DFT results

PBE0 gives Ca₂LuSbO₆ (C2/m, No. 12) an optical absorption threshold at 10 per micron of 6.930 eV, an optical reflectivity at a wavelength of 589 nm of 8.628 %, a real refractive index (589 nm) of 1.832, an extinction coefficient at 589 nm of 0.000, a real refractive index (193 nm) of 2.228 and an extinction coefficient at 193 nm of 0.029.
SCAN gives Mo4Co3Ir (Pmm2) (at 6 GPa) a DOS near EF (about ±0.2 eV) of 0.861 states/eV per atom.
As measured, LiYO2 (P21/c) has a volume of 12.87 Å³/atom (diffraction). GGA-PBEsol gives tetragonal LiYO2 (I41/amd) a volume of 12.5 A^3/atom.
optPBE-vdW gives Ni₇Pd₂ (P3̄1m, No. 162) a DOS near EF (about ±0.2 eV) of 1.671 states/eV per atom, a spin polarization near EF of -79.34 % and a maximum atom-resolved spin moment of 0.683 μ_B.
DFT-LDA predicts that PbSnTe₂ (P4/mmm, No. 123) has a G_VRH of 31.08 GPa, a VRH Young's modulus of 77.26 GPa, an elastic constant C11 of 89.93 GPa, an elastic constant C12 of 56.33 GPa, an elastic constant C13 of 3.52 GPa and an elastic constant C33 of 144.4 GPa.
LDA (VWN) predicts that CoAu₂In₂ (P3̄m1, No. 164) has a DOS near EF (about ±0.2 eV) of 1.262 states/eV per atom, a spin polarization near EF of -75.62 % and a maximum atom-resolved spin moment of 1.650 μ_B.
rev-vdW-DF2 gives MoVPt₂S₈ (P2, No. 3) (same cell size and shape as MoVPt₂Se₈) a DOS near EF (about ±0.4 eV) of 0.403 states/eV per atom, a spin polarization near EF of -17.18 % and a maximum atom-resolved spin moment of 0.704 μ_B.
DFT-LDA gives ordered Ta₀.₅Nb₀.₅As (Imm2, No. 44) an E_f of -0.69 eV atom⁻¹.
EAM (force field) gives Mo₅Ag₃ (C2/m, No. 12) a volume of 16.7 A^3/atom.
r²SCAN gives ScV₂Ga₄ (I4/mmm, No. 139) a volume of 15.3 A^3/atom.
MACE-MPA-0 (machine-learned potential) predicts that NiSnN2 (I-42d) has an E_f of 0.39 eV atom⁻¹.
In the lab, Li2ZnGeS4 (Pc) shows a volume of 19.84 Å³/atom (296 K, diffraction). SevenNet-l3i5+D3(BJ) (machine-learned potential) predicts that Li₂ZnGeS₄ (C2, No. 5) has a volume of 19.4 A^3/atom.
GGA-PBEsol predicts that TiRu₃CN₃ (P3m1, No. 156) has a volume of 10.0 A^3/atom.
SevenNet-l3i5 (machine-learned potential) predicts that PuIn₂ (P6/mmm, No. 191) (remark: not the ground state) has a G_VRH of 27.77 GPa, a VRH Young's modulus of 80.48 GPa, an elastic constant C11 of 397.8 GPa, an elastic constant C12 of 335.9 GPa, an elastic constant C13 of 183.7 GPa and an elastic constant C33 of 287.9 GPa.
DFT-LDA predicts that IrNi₅ (P6̄2m, No. 189) (ε_biax = -0.75% in the (0001) plane) has a net magnetization of 0.54 μB per atom.
GGA-PBEsol gives Mn₃CoIn₄ (P4/mmm, No. 123) a volume of 16.0 A^3/atom.
DD-RSH-CAM predicts that C2H6Zn (P21/c) (at 1 GPa) has a calculated energy band gap of 7.01 eV.
B3PW91 predicts that CH₄N₂O (Pnma, No. 62) has a calculated direct gap Eg,dir of 7.320 eV.
HSE06+D3 predicts that C6Br4O6Ru2 (C2/m) has a calculated energy band gap of 3.55 eV.
PBEsol+SOC gives HfTiNbSn (P4mm, No. 99) a calculated energy band gap of 0.00 eV.
PBEsol+DMFT predicts that Ba3SrNi2Sb2O12 (P-4m2) has a largest screened d-shell local moment in the paramagnetic phase of 0.694 μ_B, a largest equal-time local magnetic moment of any d shell of 1.402 μ_B and a quasiparticle mass enhancement of 2.488.
HSE gives Au₈Zn₂Mg (C2/m, No. 12) (same cell size and shape as Au₈Zn₂Ga) a calculated energy band gap of 0.00 eV.
r²SCAN predicts that Ru₆CoAl (Pm3̄, No. 200) has an E_f of 0.22 eV atom⁻¹.
r²SCAN gives Y₂FePt₃Si₄ (P4̄m2, No. 115) an E_f of -1.02 eV atom⁻¹.